Simulation summary

KLaSn2O6 (P4/mmm) by rVV10+U -> volume 14.0 Å³ per atom
CaMnPb (P4/nmm), on the lattice of CaMnSn by LAK -> magnetic moment 1.48 μB per atom
As4S3Te3 (C2/m) by PBE+D3(BJ) -> volume 24.0 Å³ per atom
CsRb3Cl2Br2 (I4/mmm) by HSE06@PBE -> theoretical smallest direct gap 5.591 eV
WTi2ZrN4 (P2/m) by PBEsol -> volume 10.1 Å³ per atom
Th2Pd (I4/mcm) by PBEsol -> volume 25.5 Å³ per atom; vs experimental value: volume 26.48 Å³/atom (diffraction)
MgCdW2O8 (P2) by optB88-vdW (remark: doubtful) -> hole mass (harmonic mean over directions) 2.342 m_e
HfZrO4 (Pc) by rVV10 -> theoretical band gap 3.82 eV